First-principles data

When Mn2B (I4/mcm) is measured, the volume is 9.29 Å³/atom (diffraction). According to r2SCAN, orthorhombic Mn2B (space group Fddd) has a V/N of 9.2 Å^3/atom. At the r2SCAN level, Bi<sub>4</sub>Ge<sub>5</sub>O<sub>18</sub>Rh (space group P1) shows a V/N of 14.7 Å^3/atom. According to r2SCAN, OTi<sub>8</sub> (space group P-3m1) has a V/N of 15.7 Å^3/atom. According to PBE0, AlO<sub>6</sub>Ta<sub>2</sub> (space group P4<sub>2</sub>/mnm) has a V/N of 10.7 Å^3/atom.